Computed values

## CLiNiRh₂ (P4/mmm, #123)
DFT-LDA results
remark: without LO-TO splitting
highest zone-center phonon: 676 cm-1

## CaHInSi (P3m1, #156)
HISS results
remark: without LO-TO splitting
highest zone-center phonon: 1196 cm-1

## Al₂BaGa₂O₈Sr (P3̄, #147), +1% biaxial strain parallel to (0001), zero out-of-plane strain
r2SCAN meta-GGA results
remark: without LO-TO splitting
highest zone-center phonon: 903 cm-1

## CrIrTa₂ (P4/mmm, #123)
HISS results
remark: without LO-TO splitting
highest zone-center phonon: 310 cm-1

## distrontium copper trioxide (Sr₂CuO₃) (Immm, #71), -1% uniaxial deformation along [001]
DFT (PBEsol) results
remark: without LO-TO splitting
highest zone-center phonon: 514 cm-1

## orthorhombic silicon(IV) sulfide
r²SCAN+D3(BJ) results
remark: without LO-TO splitting
highest zone-center phonon: 626 cm-1
lab value: highest zone-centre phonon = 630 cm⁻¹ (bulk chain structure of edge-sharing tetrahedra, Raman)

## nickel disilicide (NiSi₂) (Fm3̄m, #225), +2.25% biaxial strain parallel to (110), zero out-of-plane strain
HSE06 hybrid DFT results
remark: without LO-TO splitting
highest zone-center phonon: 319 cm-1

## Ag₂CaCl₆Sn (R3, #146)
DFT (PBEsol) results
remark: without LO-TO splitting
highest zone-center phonon: 229 cm-1